Crystal	Symmetry	Case	Method	Result	observed
4H(a)-TaSe2	-	2D sheet, layer number N = 1	GAM	vacuum work function 5.23 eV	TaSe2 (P63/mmc): work function = 5.5 eV (film, 4 layers, in-situ ultraviolet photoemission)
InPdSr	Pnma, #62	cadmium incorporated on the palladium sublattice (Cd_Pd), site fraction 1/8	r²SCAN+SOC	density of states within about 0.4 eV of the Fermi energy 0.477 states/eV per atom	-
NpS	Fm-3m	(001) surface, 13.5 Å film	MACE-MPA-0 (machine-learned potential)	surface formation energy 0.84 J/m2	-
Ca4S3(10-11) surface	R-3m, #166	10.2 Å thick	DFT-LDA	density of states within about 0.2 eV of the Fermi energy 0.381 states/eV per atom	-